Simulation summary

When Mo3Co3SnGeSi2 (Pm) is calculated with PET-OMat-S (machine-learned potential), the Hill-averaged shear modulus GH is 44.94 GPa, the polycrystalline Young's modulus (Hill) is 124.2 GPa, the Γ-point frequency of the computational cell's topmost phonon branch is 485.4 cm^-1, the νH is 0.382, the longitudinal wave velocity of the polycrystalline aggregate is 5.415 km/s and the transverse acoustic velocity vT in polycrystalline form is 2.369 km/s. When Cd3Mg2ZnTe6 (P31m) is calculated with SevenNet-l3i5 (machine-learned potential), the Hill-averaged shear modulus GH is 12.18 GPa, the polycrystalline Young's modulus (Hill) is 32.84 GPa, the Γ-point frequency of the computational cell's topmost phonon branch is 219.9 cm^-1, the CdZnTe2–CdMgTe2 mixing energy (P3m1 endmembers as reference) is -0.723 meV/atom, the νH is 0.349 and the longitudinal wave velocity of the polycrystalline aggregate is 3.286 km/s. Experiment gives Pd (Fm-3m) a shear modulus of 43.6 GPa (fcc, 298 K, annealed), a Young's modulus of 117 GPa (fcc), a C11 of 224.5 GPa (single crystal), a C12 of 176 GPa (single crystal, 300 K), a C44 of 72 GPa (single crystal) and a Poisson's ratio of 0.39 (fcc, 298 K, annealed). When face-centered cubic Pd is calculated with DFT-PBEsol, the Hill-averaged shear modulus GH is 51.29 GPa, the polycrystalline Young's modulus (Hill) is 142.1 GPa, the elastic stiffness c11 is 243.3 GPa, the elastic stiffness c12 is 186.1 GPa, the elastic stiffness c44 is 75.82 GPa and the νH is 0.385. We ran PET-OMat-S+D3(BJ) (machine-learned potential) on InAlAsBi (Cm) and found that its Hill-averaged shear modulus GH is 23.40 GPa, its polycrystalline Young's modulus (Hill) is 60.29 GPa, its νH is 0.288, its longitudinal wave velocity of the polycrystalline aggregate is 3.672 km/s, its transverse acoustic velocity vT in polycrystalline form is 2.003 km/s and its elastic Debye temperature θD is 213.3 K. When Y2SSe2 (P-6m2) is calculated with MACE-MPA-0 (machine-learned potential), the Hill-averaged shear modulus GH is 15.49 GPa, the polycrystalline Young's modulus (Hill) is 41.91 GPa, the elastic stiffness c11 is 88.47 GPa, the elastic stiffness c12 is 67.06 GPa, the elastic stiffness c13 is -1.47 GPa and the elastic stiffness c33 is 124.1 GPa. When MoFePtNi (P4mm) is calculated with PET-OMat-S (machine-learned potential), the Hill-averaged shear modulus GH is 100.4 GPa, the polycrystalline Young's modulus (Hill) is 261.6 GPa, the elastic stiffness c11 is 400.6 GPa, the elastic stiffness c12 is 81.66 GPa, the elastic stiffness c13 is 177.8 GPa and the elastic stiffness c33 is 308.7 GPa. When TiSnO4 (I-4m2) is calculated with DFT (LDA), the Hill-averaged shear modulus GH is 48.14 GPa, the polycrystalline Young's modulus (Hill) is 132.9 GPa, the νH is 0.381, the longitudinal wave velocity of the polycrystalline aggregate is 6.930 km/s, the transverse acoustic velocity vT in polycrystalline form is 3.042 km/s and the elastic Debye temperature θD is 443.4 K. We ran DFT-PBE on ordered Si0.25Ge0.75 (P-4m2) and found that its Hill-averaged shear modulus GH is 51.69 GPa, its polycrystalline Young's modulus (Hill) is 123.5 GPa, its alloy formation energy referenced to the Fd-3m phases of germanium and silicon is 15.99 meV/atom, its νH is 0.194, its longitudinal wave velocity of the polycrystalline aggregate is 5.517 km/s and its transverse acoustic velocity vT in polycrystalline form is 3.398 km/s. We ran PET-OMAD-S (machine-learned potential) on HfSnGe2Si2N8 (P1) and found that its Hill-averaged shear modulus GH is 80.22 GPa, its polycrystalline Young's modulus (Hill) is 205.5 GPa, its Γ-point frequency of the computational cell's topmost phonon branch is 907.9 cm^-1, its SnGeSiN4–HfGeSiN4 mixing energy (Cc endmembers as reference) is 14.42 meV/atom, its νH is 0.281 and its longitudinal wave velocity of the polycrystalline aggregate is 6.509 km/s. When Pt3Te4S2 (R3) is calculated with PET-OMat-S (machine-learned potential), the Hill-averaged shear modulus GH is 25.02 GPa, the polycrystalline Young's modulus (Hill) is 62.78 GPa, the elastic stiffness c11 is 135.6 GPa, the elastic stiffness c12 is 46.07 GPa, the elastic stiffness c13 is 26.39 GPa and the elastic stiffness c33 is 29.95 GPa. We ran DFT-PBE on ZrAsPS6 (Pm) and found that its Hill-averaged shear modulus GH is 9.23 GPa, its polycrystalline Young's modulus (Hill) is 23.43 GPa, its Γ-point frequency of the computational cell's topmost phonon branch is 612.9 cm^-1, its ZrP2S6–ZrAs2S6 mixing energy (P42/m endmembers as reference) is 1.329 meV/atom, its νH is 0.269 and its longitudinal wave velocity of the polycrystalline aggregate is 3.327 km/s. When LiSr3CaGaAs4 (Cm) is calculated with PET-OMat-S (machine-learned potential), the Hill-averaged shear modulus GH is 22.43 GPa, the polycrystalline Young's modulus (Hill) is 56.01 GPa, the Γ-point frequency of the computational cell's topmost phonon branch is 443.8 cm^-1 and the LiCa4GaAs4–LiSr4GaAs4 mixing energy (Cm endmembers as reference) is -11.88 meV/atom.